Calculated properties

Ca3Al2Si3S12 (space group Ia-3d) was studied in r²SCAN, where its compression modulus equals 73 GPa.

orthorhombic AgGe2P3 (space group Cmc2_1, No. 36) was studied in r²SCAN, where its compression modulus equals 65 GPa.

Within r²SCAN, ThSi3O8 (space group C2/m) is found to have a compression modulus of 129 GPa.

Within r²SCAN, MgGeO3 ilmenite is found to have a compression modulus of 188 GPa. In the lab, it shows a bulk modulus of 180 GPa (single crystal, high-pressure single-crystal X-ray diffraction).

Within r²SCAN, tetragonal WSi2 (space group I4/mmm) is found to have a compression modulus of 235 GPa. Measurements on it find a bulk modulus of 222 GPa.

BaSnGePN5 (space group P212121) was studied in r2SCAN+rVV10, where its compression modulus equals 117 GPa.

Within r2SCAN+rVV10, trigonal Ga3Mo4Se10S (space group P321, No. 150) is found to have a compression modulus of 41 GPa.

tetragonal BiMg30O32 (space group P4/mmm, No. 123) was studied in r²SCAN, where its compression modulus equals 157 GPa.

cubic AgCu3O2 (space group I4_132, No. 214) was studied in r2SCAN+U, where its compression modulus equals 106 GPa.

orthorhombic ScZr2 (space group Cmcm, No. 63) was studied in r²SCAN, where its compression modulus equals 76 GPa.

orthorhombic LiAg2Sb (space group Cmcm, No. 63) was studied in r²SCAN, where its compression modulus equals 67 GPa.

Within r²SCAN, BaMgPt2O6 (space group C2221) is found to have a compression modulus of 95 GPa.